crystal	symmetry	case	functional	remark	result	experimental value
Mn2AgZn	P4/mmm	-	DFT (PBE)	not the ground state	ρ$_{calc}$ 7.818 g/cm3; mean NN distance 2.698 angstrom; a 2.821 angstrom; unit-cell edge length c 7.555 angstrom; average Ag-site bond length (14 nearest neighbors) 2.969 angstrom	-
GeBi$_{2}$Sb$_{2}$S$_{7}$	P$\bar{3}$m1, no. 164	-	r²SCAN+rVV10	-	electron effective mass m* 0.24 m_e	-
HfZrS3Se	P3m1	+2% uniaxial strain along [0001]	MACE-MPA-0+D3(BJ) (machine-learned potential)	without LO-TO splitting	highest phonon wavenumber at q = 0 (without LO–TO splitting) 323 1/cm	-
KIn$_{2}$CSb	P4mm, no. 99	-	PET-OMat-S (machine-learned potential)	-	G$_{VRH}$ 9.70 GPa; modulus of elasticity (Hill average) 25.61 GPa; C11 45.73 GPa; C12 40.36 GPa; C13 11.44 GPa; C33 24.03 GPa	-
SnTiO$_{2}$S	P4/mmm, no. 123	-	DFT (PBE)	-	mean atomic volume 15.4 Å^3/atom	-
Nb$_{2}$TiVSe$_{8}$	C2/m, no. 12	+0.75% biaxial strain in the (001) plane	DFT (PBEsol)	-	magnetic moment per atom 0.18 μB/atom	-
HfSiC$_{2}$	P6$_{3}$mc, no. 186	-	PET-OMat-S (machine-learned potential)	-	G$_{VRH}$ 45.82 GPa; modulus of elasticity (Hill average) 125.3 GPa; C11 255.2 GPa; C12 89.43 GPa; C13 119.9 GPa; C33 244.1 GPa	-
MgRhP$_{2}$	R3m, no. 160	-	DFT (PBE)	-	formation energy from the elements -0.21 eV/atom	-
SnPtS4	-	sheet, +3% uniaxial strain along a shortest lattice vector	BLYP	doubtful	hole effective mass m$_{h}$* harmonically averaged over directions 1.310 m_e	-
Ga2B2N3Sb	Amm2	-	DFT (PBE)	-	formation energy from the elements -0.01 eV/atom	-
lithium chloride	Fm$\bar{3}$m, no. 225	on the lattice of LiBr	PBE0@PBE	-	calculated E$_{g}$ 7.54 eV	unstrained LiCl (NaCl structure, Fm-3m): band gap = 9.4 eV
BeMg$_{3}$Hg$_{3}$S$_{7}$	R3m, no. 160	-	PET-OMat-S (machine-learned potential)	without LO-TO splitting	highest phonon wavenumber at q = 0 (without LO–TO splitting) 585 1/cm	-
sodium oxide	Fm$\bar{3}$m, no. 225	-	GW (G0W0 from PBE)	-	calculated smallest valence-to-conduction band gap at the same k-point 3.485 eV	-
zincblende aluminum phosphide	F$\bar{4}$3m, no. 216	+1.6% biaxial strain in the (001) plane	PBE+D3(BJ)	-	hole effective mass m$_{h}$* harmonically averaged over directions 0.373 m_e; E$_{strained}$ − E$_{unstrained}$ 4.123 meV/atom; mean in-plane stress σ$_{∥}$ (positive = tensile) 1.992 GPa	-
HfW	Pm$\bar{3}$m, no. 221	+2.4% biaxial strain in the (110) plane	DFT (PBEsol)	-	near-Fermi-level density of states (DOS, window half-width ≈ 0.2 eV) 1.588 states/eV per atom; ⟨v$_{F}$⟩ 4.906 10⁵ m/s; E$_{strained}$ − E$_{unstrained}$ 15.76 meV/atom; mean in-plane stress σ$_{∥}$ (positive = tensile) 5.167 GPa	-
cubic perovskite lead metastannate	-	+2% uniaxial strain along [001]	GW (G0W0 from PBE)	-	calculated smallest valence-to-conduction band gap at the same k-point 3.723 eV	unstrained PbSnO3 (Fd-3m): band gap = 2.8 eV (powder, UV-vis diffuse reflectance)